According to MACE-MPA-0 (machine-learned potential), SnPb [R-3m] has an E_f of 0.03 eV atom⁻¹. At the GGA-PBEsol level, AsNbO4 [P-1] shows a compression modulus of 43 GPa. According to GGA-PBE, Al3Ru2Ni3 [Pmm2] has a volumetric mass density of 7.518 g cm⁻³, a mean distance to the closest neighbouring atom of 2.498 Å, a lattice parameter a of 3.873 Å, a length of lattice vector b of 3.901 Å, a lattice parameter c of 6.713 Å and an average distance from the Ni site to its 14 nearest neighbors of 2.729 Å. At the PBE+D3(BJ) level, W3MoSe3Te5 [Pm] (+1.6% uniaxial strain along [010], other dimensions held) shows a D(E) averaged from about 0.4 eV below to about 0.4 eV above E_F of 0.292 states/eV per atom, a strain energy per atom of 2.335 meV/atom and a stress along the uniaxial loading direction (positive for tension) of 2.214 GPa. At the PET-OMat-S (machine-learned potential) level, AlInCu2O4 [P-6m2] (+1% uniaxial deformation along [0001]) shows a strain energy per atom of 1.339 meV/atom and a stress along the uniaxial loading direction (positive for tension) of 3.451 GPa. At the PBEsol+U level, MoTiMn2O7 [Cm] shows a hole effective mass m_h* harmonically averaged over directions of 1.379 m₀ and a maximum site-projected spin moment of 4.533 μB. Experimentally, ZrSiO4 (I41/amd) has a volume of 10.94 Å³/atom (diffraction). At the GGA-PBEsol level, ZrSiO4 [P-4m2] shows a volume per atom of 10.0 Å³ per atom. At the EAM (force field) level, auricupride (Cu3Au) ((001)-plane biaxial strain: +0.8%) shows a strain energy per atom of 0.770 meV/atom and an average in-plane stress (tensile positive) of 1.155 GPa. According to MACE-MPA-0 (machine-learned potential), Cu3Co [P-6m2] has a compression modulus of 144 GPa. According to GFN1-xTB (tight binding), HfSi5N8 [Pm] has a hole effective mass m_h* harmonically averaged over directions of 2.495 m₀, an isotropic shear modulus μ (Hill approximation) of 54.58 GPa, a VRH Young's modulus of 147.3 GPa, a ν (Hill average) of 0.349 and a speed of sound (longitudinal, polycrystalline) of 7.450 km s⁻¹. At the PBE+D3 level, Al2InGaN4 [P4/mmm] (under an applied pressure of 2 GPa) shows an electron effective mass m* of 0.27 m₀. At the LDA level, ZrHfN2 [P-6m2] (remark: doubtful) shows an average v_F of 4.792 10⁵ m/s. According to SevenNet-0 (machine-learned potential), BaNi4PbSi2 [P-6m2] has a lowest zone-center optical phonon frequency (negative if imaginary) of 43.34 cm-1. According to rev-vdW-DF2, P2SiWO8 [Pm] has a hole effective mass m_h* harmonically averaged over directions of 1.214 m₀. At the GFN1-xTB (tight binding) level, CoNi2Si6 [P-3m1] (-1.2% uniaxial strain along [0001]) shows a strain energy per atom of 0.879 meV/atom and a stress along the uniaxial loading direction (positive for tension) of -1.552 GPa. According to GGA-PBE, ZnPbSSe [Pmm2] (remark: doubtful: the gap is so narrow that the bands may be crossed or inverted) has a theoretical direct band gap of 0.558 eV. At the r²SCANh level, tetragonal LLTO (Ti2LaLiO6) shows a theoretical band gap E_g of 3.24 eV. According to HSE06, InScY2N4 [P2/m] has a theoretical band gap E_g of 1.84 eV. At the GFN1-xTB (tight binding) level, 2H-WSSe ([1-100], [11-20] shear strain component = +4.5%) shows a lowest zone-center optical phonon frequency (negative if imaginary) of 22.19 cm-1. According to MACE-MPA-0 (machine-learned potential), Al2Ta3Ti3C4 [P3m1] has an isotropic shear modulus μ (Hill approximation) of 135.0 GPa, a VRH Young's modulus of 333.1 GPa, a stiffness matrix element C11 of 396.9 GPa, a stiffness matrix element C12 of 122.1 GPa, a stiffness matrix element C13 of 122.3 GPa and a stiffness matrix element C33 of 350.2 GPa. At the GGA-PBEsol level, GaInSb2 [P3m1] (under an applied pressure of 3 GPa) shows a lattice parameter a of 4.363 Å, a lattice parameter c of 7.233 Å, a volumetric mass density of 5.960 g cm⁻³, a mean distance to the closest neighbouring atom of 2.648 Å, a distance from antimony to the closest atom in its first coordination shell of 2.609 Å and a longest Sb–X distance (X = first-shell neighbor) of 2.768 Å. At the GLLB-SC level, GeSiO4 [P21] (under an applied pressure of 4 GPa) shows an electron effective mass m* of 0.57 m₀. At the MACE-MPA-0 (machine-learned potential) level, SnCuAgSe3 [Cm] (uniaxially strained by +1.5% along [100], zero transverse strain) shows a strain energy per atom of 1.274 meV/atom and a stress along the uniaxial loading direction (positive for tension) of 1.030 GPa. As measured, Al2O3 (R-3c) has a shear modulus of 162 GPa (α (corundum), ceramic, 99.9% pure), a Young's modulus of 400 GPa (rhombohedral, ceramic, 293 K), a C11 of 496 GPa (α, single crystal), a C12 of 162 GPa (corundum, 298 K) and a C13 of 114.7 GPa (sapphire, single crystal, 298 K, pulse-echo and cw resonance). At the GGA-PBE level, sapphire (Al2O3) shows an isotropic shear modulus μ (Hill approximation) of 145.7 GPa, a VRH Young's modulus of 360.9 GPa, a stiffness matrix element C11 of 448.2 GPa, a stiffness matrix element C12 of 149.0 GPa and a stiffness matrix element C13 of 106.6 GPa.